formula  space group  case  measured  theory  remark  result
cubic boron phosphide  -  (1 1 0) surface plane, 14.4 Å slab  -  HSE06  -  electron affinity χ 4.86 eV
ScBaAsO5  C2/c  neutral V(As), 32 atoms/cell  -  HSE06  -  computed largest Eg near the Fermi energy 3.495 eV; computed gap between the highest occupied and lowest unoccupied levels 1.266 eV; M_tot per cell 1 μ_B; maximum local spin moment 0.439 μ_B
Al2ZnTa  P4/mmm  Sn(Ta), 1 out of 8  -  HSE06  -  substitution energy 2.49 eV
Pd5Ni  R32  (10-10) surface, 4.0 Å film  -  PBEsol+DMFT  -  computed VBM–CBM gap 0.00 eV
Ni2Fe7  -  (0001)-oriented film, ≈7-Å-thick layer, film plane {111} in the underlying cubic frame, outermost Fe exchanged for Co  -  PBEsol  -  electronic density of states near the Fermi level (within about 0.2 eV) 1.030 states/eV per atom; degree of spin polarisation around EF -68.94 %; maximum local spin moment 2.727 μ_B
BSe (boron monoselenide)  P-3m1  two-dimensional crystal, 2 monolayers  -  HSE06+D3  -  cleavage energy 0.23 J/m2
Ni4PtHf  F-43m  Au(Ni), 1 out of 16  -  HSE06  -  electronic density of states near the Fermi level (within about 0.4 eV) 0.549 states/eV per atom
KCrS2 (potassium chromium disulfide)  P-3m1  (11-20) surface plane, 3.6 Å slab  -  r²SCAN  -  work function Φ 3.47 eV
ScTi4In5  P4/mmm  -  -  MACE-MPA-0 (machine-learned potential)  without LO-TO splitting  highest-frequency Γ mode without LO–TO splitting 213 cm⁻¹
β-CaB2H8  P4_2/m  -  -  HSE06  -  computed largest Eg near the Fermi energy 6.599 eV; computed gap between the highest occupied and lowest unoccupied levels 6.599 eV
Ni3Nb2Si  P6_3/mmc  -  -  SG4  -  electronic density of states near the Fermi level (within about 0.4 eV) 1.275 states/eV per atom
Sc4Y5Mg  P4/mmm  (1 1 0) surface plane, 7.3 Å slab  -  WC  -  electronic density of states near the Fermi level (within about 0.2 eV) 2.112 states/eV per atom
CdLi2Ge  Fm-3m  neutral V(Ge), supercell size: 32 atoms, reference: pure elements  -  PET-MAD-S 1.6 (machine-learned potential)  -  defect formation enthalpy ΔHf 0.82 eV
Nb3TiCN3  R3m  -  -  MS0  -  electronic density of states near the Fermi level (within about 0.2 eV) 0.332 states/eV per atom
SnBaS3  Pnma  (0 1 0) surface plane, 5.9 Å slab  -  r²SCAN  -  computed Eg^dir 2.236 eV
NbBiMnO5  P1  Cd(Bi), 1 out of 4  -  r²SCAN+rVV10  -  substitution energy 0.40 eV
MgHfZn  P4/nmm  -  -  BEEF-vdW  -  bulk elastic modulus 66 GPa
InTlF3  C2/m  (1 1 0) surface plane, 4.2 Å slab  -  r²SCAN+SOC  doubtful: it includes the strain energy of another functional's geometry  E_surf 0.24 J/m2
CsRbIn2O2  Cm  -  -  SevenNet-l3i5 (machine-learned potential)  -  formation energy -1.07 eV atom⁻¹
Zr3HfO8  C222  Nb(Zr) (site 1 of 2), 1 out of 12  -  PBEsol  doubtful: the moment doesn't fit the electron count, so bands are partly filled on this k-mesh  M_tot per cell 0.778 μ_B; maximum local spin moment 0.371 μ_B
Zr2HfN  Cmc2_1  neutral V(Hf), 32 atoms/cell  -  r²SCAN  -  avg. 1NN radial relaxation around the defect (+ outward, − inward) 0.109 angstrom; maximum change in position of a host atom 0.112 angstrom
Rb2TcF6  P-3m1  neutral Tc interstitial, 27-atom cell  -  r²SCAN  doubtful: the cell isn't fully relaxed  electronic density of states near the Fermi level (within about 0.4 eV) 0.491 states/eV per atom
K2CsAt3  P-3m1  (10-10) surface plane, 9.0 Å slab  -  HSE06  -  electron affinity χ 1.99 eV
HgSb2  I41/amd  (110) surface, 10.3 Å film  -  r²SCAN+SOC  -  work function Φ 4.51 eV
ErNi4Cd  F-43m  Pd substituting for Ni, 1 in 16  -  mBEEF  -  electronic density of states near the Fermi level (within about 0.4 eV) 0.979 states/eV per atom; degree of spin polarisation around EF -51.33 %; M_tot per cell 14.8 μ_B; maximum local spin moment 2.600 μ_B
HfIrGe  Pnma  neutral Hf vacancy, 24-atom cell, from the pure elements  -  PBEsol  -  defect formation enthalpy ΔHf 3.09 eV
Al3Ga4N3P4  Cm  neutral V(N) (next to 1 Al and 3 Ga), supercell size: 42 atoms, reference: pure elements  -  BEEF-vdW  doubtful: it includes the strain energy of another functional's geometry  defect formation enthalpy ΔHf 2.65 eV
Mg3V2O8 (magnesium orthovanadate)  R-3m  -  -  HSE06  -  formation energy -2.58 eV atom⁻¹
HfSe2 (hafnium diselenide)  R-3m  two-dimensional crystal, 1-layer  bulk HfSe2 (P-3m1): band gap 1.1 eV  HSE06+D3  -  computed VBM–CBM gap 1.30 eV
LiRb2As  Cmcm  (0 1 0) surface plane, 16.4 Å slab  -  PBEsol  -  average distance from each atom to its closest neighbor 2.930 angstrom; distance between the top and bottom atomic planes of the slab 15.51 angstrom; minimum nearest-neighbour distance 2.382 angstrom
Cr3Rb2CsSe6  Cm  -  -  HSE06  -  average distance d_avg from Rb to the 6 nearest atoms 3.427 angstrom; average distance d_avg from Cs to the 6 nearest atoms 3.448 angstrom
InAl5Sb6  Pm  -  -  SOGGA11  -  computed largest Eg near the Fermi energy 0.603 eV; computed gap between the highest occupied and lowest unoccupied levels 0.603 eV